Benchmark for C20H14S2 (P21/c)

Volume
- calculated, rVV10: 9.795 Å³/atom
- calculated, r2SCAN+D3(BJ): 9.783 Å³/atom
- calculated, HSE06+D3: 10.17 Å³/atom
- calculated, r2SCAN+rVV10: 9.71 Å³/atom
- experiment: 10.11 Å³/atom (93 K, diffraction)